Computed values

Experimentally, NbSe2Br2 (C2/m) has a volume of 25.58 Å³/atom (293 K, diffraction). NbSe2Br2 (No. 12) was studied in PET-OMAD-S+D3(BJ) (machine-learned potential), where its average volume per atom equals 23 Å³ per atom.
Within PET-OMAD-S (machine-learned potential), MoSiC2 (No. 186) is found to have a ΔE_f of 0.3 eV per atom.
A 2D sheet of Bi4AsTe4Cl (No. 12) (1 layer thick) was studied in MACE-MPA-0+D3(BJ) (machine-learned potential), where its cleaving energy equals 0.4 J/m^2.
As measured, undoped In2O3 (corundum type, R-3c) has a band gap of 3.0 eV (approximate). Within LAK, Si at the In position in corundum-type In2O3 (No. 167) (with 25% silicon) is found to have a theoretical widest band gap in the vicinity of the Fermi level of 1.626 eV and a theoretical energy gap between occupied and unoccupied states of 0.000 eV.
Within DFT-PBEsol, a film, in (0001) orientation, of WSi2 (around 9 Å in thickness) is found to have a theoretical band gap of 0.0 eV.
The (11-20) surface of CoCu (No. 187) (7.5 Å thick layer) was studied in DFT-PBE, where its vacuum work function equals 4.4 eV.
Within DFT (r2SCAN), GaSb (I-4m2) is found to have an a-axis lattice constant of 5.470 Å and a c of 3.133 Å.
Within DFT-PBEsol, the (311) surface of Au (Fm-3m) (11.1 Å film) is found to have an electronic density of states near the Fermi level (within about 0.2 eV) of 0.322 states/eV per atom.
ZrS (No. 129) was studied in DFT (LDA), where its electronic density of states near the Fermi level (within about 0.2 eV) equals 0.647 states/eV per atom.
Within DFT-PBE, the (11-20) surface of AgBiS2 (No. 166) (6.0 Å thick layer) is found to have a vacuum work function of 4.4 eV.
Within optB86b-vdW, the (010) surface of monoclinic Ga2Se3 (17.5 Å thick layer) is found to have an electron affinity (EA) of 4.2 eV.
The (100) surface of Ti3Nb (No. 139) (4.0 Å thick layer) was studied in SevenNet-0 (machine-learned potential), where its surface energy σ equals 1.6 J/m^2.